Simulation summary

Calculations on triclinic C$_{6}$H$_{10}$INO$_{2}$ (space group #2) with LDA yield a mean electron effective mass of 3.30 m_e.
Calculations on cubic Ni$_{7}$Rh (space group #225) with r²SCAN yield a density of states within about 0.2 eV of the Fermi level of 1.201 states/eV per atom, a spin polarisation near the Fermi level of -74.15 % and a largest spin moment on one atom of 0.877 μB.
Calculations on tetragonal Re$_{4}$W$_{2}$Nb (space group #107) with SCAN+rVV10 yield a volume of 15.2 Å³/atom.
With AM05, we obtain for trigonal CVMo (space group #156) a density of states within about 0.2 eV of the Fermi level of 0.552 states/eV per atom.
Calculations on Si3GeS8 (space group I-42m) with r²SCAN+D3(BJ) yield a computed smallest direct gap of 1.830 eV.
With PBEsol, we obtain for orthorhombic Co$_{6}$Zr$_{5}$Sc (space group #71) (FM state) a net magnetic moment of 0.19 μB/atom.
Calculations on tetragonal Ni$_{4}$Co$_{5}$ (space group #139) (shear strain of +1.5% between the [001] and [110] directions) with BEEF-vdW yield a net magnetic moment of 1.17 μB/atom.
With LDA, we obtain for monoclinic SnHgTl$_{2}$S$_{4}$ (space group #5) (at the lattice parameters of Cs$_{2}$HgSnS$_{4}$) (remark: doubtful) a mean electron effective mass of 0.56 m_e.
Calculations on monoclinic C (space group #12) (-0.5% [100] uniaxial strain) with MACE-MPA-0 (machine-learned potential) yield a volume of 6.1 Å³/atom. Measurements on unstrained C (Fd-3m) find a volume of 5.67 Å³/atom (323 K, diffraction).
With r²SCAN, we obtain for orthorhombic Ag$_{3}$PdLa$_{4}$ (space group #25) (-1.5% (001) biaxial strain) a longest distance from La to its first shell of neighbours of 3.461 Å and a strain normal to the (001) plane of 2.188 %.
With RPA@r²SCAN, we obtain for hexagonal TiSe$_{2}$ (space group #194) a formation energy of -1.08 eV/atom.
With PET-OMAD-S (machine-learned potential), we obtain for hexagonal GaNb$_{4}$C$_{2}$As (space group #187) a formation energy of -0.66 eV/atom.
Calculations on tetragonal Al$_{6}$AgBa (space group #123) with PET-OMAD-S (machine-learned potential) (remark: without LO-TO splitting) yield a highest zone-center phonon frequency of 364 cm-1.
With r²SCAN, we obtain for ZrGeO4 (space group I-4m2) a volume of 12.4 Å³/atom. In experiments on ZrGeO4 (I41/a), the volume is 10.41 Å³/atom (diffraction).
With TPSS, we obtain for trigonal Pb$_{3}$S$_{2}$Te (space group #164) (P3m1-ordered, unlike-pair fraction 17%) (remark: doubtful: it includes the strain energy of another functional's geometry) an energy relative to the P-3m1 order with 33% unlike pairs of 0.982 meV/atom.
Calculations on cubic GaMn$_{3}$ (space group #225) with PBEsol yield a lattice constant a of 5.707 Å, a density of 8.380 g/cm³, a mean distance to the nearest neighbour of 2.471 Å, a shortest distance from Ga to its first shell of neighbours of 2.471 Å and a longest distance from Ga to its first shell of neighbours of 2.471 Å. In experiments on GaMn3 (D0_3, Fm-3m), a = 5.91 Å (cubic, out-of-plane parameter, film on V (001)). In experiments on GaMn3 (tetragonal, I4/mmm), the density is 7184 kg/m³, or 7.184 g/cm³ (300 K, from X-ray cell).
Calculations on trigonal VWTa$_{2}$S$_{8}$ (space group #156) with r²SCAN+rVV10 yield a largest spin moment on one atom of 1.066 μB.
With PBEsol, we obtain for C40 TiSi2 (space group P6222) a volume of 13.8 Å³/atom. In the lab, TiSi2 (Fddd) shows a volume of 14.14 Å³/atom (diffraction).
Calculations on tetragonal PdPtCoSi$_{3}$ (space group #99) with MACE-MPA-0 (machine-learned potential) (remark: doubtful: it relaxed to a cell whose proportions differ from the given one's by over 8%) yield a volume of 12.9 Å³/atom.
Calculations on tetragonal RhFe$_{2}$Cr (space group #119) with MACE-MPA-0 (machine-learned potential) yield a bulk modulus of 152 GPa.
Calculations on Ag5Au2 (space group I4/mmm) with rMS-RPBEl yield a computed band gap of 0.00 eV.
Calculations on rhombohedral AlScO$_{3}$ (space group #167) with HSE06 yield a volume of 9.4 Å³/atom. As measured, AlScO3 (Pnma) has a volume of 9.30 Å³/atom (293 K, diffraction).
Calculations on tetragonal HfCuN$_{2}$ (space group #141) with r²SCAN yield a formation energy of -0.93 eV/atom.
Calculations on triclinic C$_{8}$H$_{12}$O$_{4}$ (space group #2) (under an applied pressure of 4 GPa) with PET-OMat-S+D3(BJ) (machine-learned potential) (remark: without LO-TO splitting) yield a highest zone-center phonon frequency of 3468 cm-1.